Simulation summary

RuAl2 (space group Fddd), +0.75% uniaxial strain along [010]
functional: DFT-HSE06
unit-cell parameter a: 4.687 Å
b lattice parameter: 8.026 Å
c-axis lattice parameter: 8.737 Å
mass density: 6.267 g/cm3
mean nearest-neighbor separation: 2.558 Å
shortest Al–neighbor distance in the first coordination shell: 2.558 Å
experiment: RuAl2 (orthorhombic TiSi2 type, Fddd): a = 8.011, b = 4.716, c = 8.788 Å (ceramic, powder XRD, on the paper's own axes); unstrained RuAl2 (Fddd): density = 6.206 g/cm³ (X-ray)